Calculated properties

[QSGW with the vertex] InSb (indium antimonide): vertex-corrected QSGW band gap = 0.31 eV, E_g^dir (QSGW + vertex) = 0.31 eV; vs observed: band gap 0.18 eV (cubic, 300 K), band gap 0.17 eV (ZnS type, 298 K)
[r2SCAN meta-GGA] MgHfPtZn intermetallic (F-43m, no. 216): shear modulus = 50 GPa, modulus of elasticity = 134 GPa
[r2SCAN meta-GGA] FeSi (Pnma), (101) surface: work function φ = 4.9 eV
[r2SCAN meta-GGA] Ti2CN (P63/mmc, no. 194): formation energy from the elements = -1.4 eV atom⁻¹
[r2SCAN meta-GGA] Ni4Zn3Ge (C2/m): shear modulus = 42 GPa, modulus of elasticity = 115 GPa
[r2SCAN meta-GGA] CoBe (Pm-3m): maximum atomic magnetic moment μ_max = 0.51 Bohr magnetons, J_s = 0.31 T, magnitude of the spin polarization at the Fermi level = 64 %
[r²SCAN0] Mg3Nb6O11 (magnesium niobium oxide) (P-3m1, no. 164): computed smallest valence-to-conduction band separation at the same k-point = 2.66 eV, mass per unit volume = 5.76 g cm⁻³, decomposition energy (negative if stable) = -37 meV/atom
[r2SCAN meta-GGA] RbPt2Zn3 intermetallic (Cmcm, no. 63): V/N = 21 A^3/atom
[r²SCAN+U] KCa6O6(O2) (P4/nmm, no. 129) (remark: the magnetic order is undecided): net magnetization = 0.1 μ_B/atom
[r²SCAN+U] Mn11O12 (manganese oxide) (P4/nmm, no. 129): shear modulus = 66 GPa, modulus of elasticity = 173 GPa
[RPBE] FeNiAl2 intermetallic (Fm-3m, no. 225), (110)-oriented surface: energy of hydrogen adsorption with the revised Perdew–Burke–Ernzerhof (RPBE) functional = -0.46 eV
[r2SCAN meta-GGA] NaYPt6Au2B2 (P6/mmm, no. 191): mass per unit volume = 14.20 g cm⁻³, decomposition energy (negative if stable) = 17 meV/atom, cohesive energy per atom = 5.50 eV atom⁻¹, electronic density of states at the Fermi level N(E_F) = 0.23 per eV per atom
[HSE06 hybrid DFT] Ag2BiBr2F3 (P-1, no. 2): V/N = 26 A^3/atom
[r2SCAN meta-GGA] CuMg4Zn12Be2AlTe20 (P1): net magnetization = 0.0 μ_B/atom
[r2SCAN meta-GGA] Dy5AsS5 (C2/m, no. 12), (20-1)-oriented surface: surface energy per unit area = 0.7 J m⁻²
[r²SCAN+rVV10] K4PtSn5Ge4 (potassium platinum tin germanide) (I4mm, no. 107): computed band-gap energy = 1.3 eV
[r²SCANh] Mg23ON15H (P1): formation energy from the elements = -0.9 eV atom⁻¹
[r2SCAN meta-GGA] alpha-ZnMoO4: net magnetization = 0.0 μ_B/atom
[HSEsol] KGd3O2NI3 (C2/m, no. 12): maximum atomic magnetic moment μ_max = 6.86 Bohr magnetons, J_s = 0.00 T, energy of the lowest non-ferromagnetic order relative to the ferromagnetic state = -4 meV per magnetic atom
[r²SCANh] rosiaite-type MnSb2O6: V/N = 12 A^3/atom; vs observed: volume 12.16 Å³/atom (298 K, diffraction)
[r²SCAN+rVV10] AgInTe2 (I-42d), (110) surface: surface energy per unit area = 0.4 J m⁻²
[r2SCAN meta-GGA] ZnAl6SiP8 (P3m1, no. 156), (10-10)-oriented surface (remark: may be polar): surface energy per unit area = 0.9 J m⁻²
[r2SCAN meta-GGA] NiIn3 intermetallic (P42/mnm, no. 136): formation energy from the elements = -0.1 eV atom⁻¹
[HSE06 hybrid DFT] β-CuCl: computed band-gap energy = 2.5 eV; vs observed: CuCl (F-43m): band gap 3.35 eV (298 K, direct)
[r²SCAN+rVV10] Cu3BS3 (Pnma, no. 62): net magnetization = 0.0 μ_B/atom
[HSE06 hybrid DFT] TaNiIn (F-43m): computed band-gap energy = 0.4 eV
[r2SCAN meta-GGA] Mg2Ru3Al2 intermetallic (I4/mmm, no. 139), (001)-oriented surface: work function φ = 3.1 eV
[DD-r²SCANH with spin-orbit coupling] Be2SbI (Pna21, no. 33): E_g^dir − E_g (DD-r2SCANH) = 0.03 eV
[r²SCAN+rVV10] Sc2TeSe2 (C2): bulk modulus = 51 GPa
[r2SCAN meta-GGA] Zr3Al2Si (zirconium aluminum silicide) (Fddd, no. 70): V/N = 19 A^3/atom
[HSE06 hybrid DFT] wolframite-type ScNbO4 (P2/c, no. 13): computed smallest valence-to-conduction band separation at the same k-point = 5.20 eV, computed band gap including spin-orbit coupling = 5.14 eV; vs observed: optical gap 4.8 eV (from a fit with excitons, not a Tauc plot, at room temperature, by diffuse reflectance, on a powder), band gap 4.8 eV (monoclinic wolframite-type, powder, UV-vis diffuse reflectance)
[r²SCAN+U] NiAlO(AsO4) (P-1, no. 2): computed band-gap energy = 2.7 eV